Simulation summary

monoclinic MgCd(SCN)4 (space group Pc, no. 7) / DFT (r2SCAN) / calculated direct band gap: 4.38 eV
rhombohedral Ca2PbMoO6 (space group R3, no. 146) / hybrid DFT (HSE06) / calculated direct band gap: 3.19 eV / calculated SOC-corrected band gap: 2.97 eV
monoclinic GaS (gallium(II) sulfide) (space group C2/m, no. 12) / hybrid DFT (HSE06) / calculated direct band gap: 2.21 eV [observed: GaS (P63/mmc): smallest direct gap = 3.05 eV]
chalcostibite copper antimony disulfide (space group Pnma, no. 62) / hybrid DFT (HSE06) / calculated direct band gap: 1.68 eV [observed: smallest direct gap = 1.6 eV (300 K, optical absorption)]
orthorhombic Lu2ZrF10 (space group Pmma, no. 51) / DFT (r2SCAN) / calculated direct band gap: 5.92 eV
orthorhombic ScSBr (space group Pmmn, no. 59) / hybrid DFT (HSE06) / calculated direct band gap: 3.19 eV
Ca2WO2N2 (space group Imma) / hybrid DFT (HSE06) / calculated direct band gap: 3.46 eV
monoclinic Li2SnO2 (space group P21/m, no. 11) / hybrid DFT (HSE06) / calculated direct band gap: 2.79 eV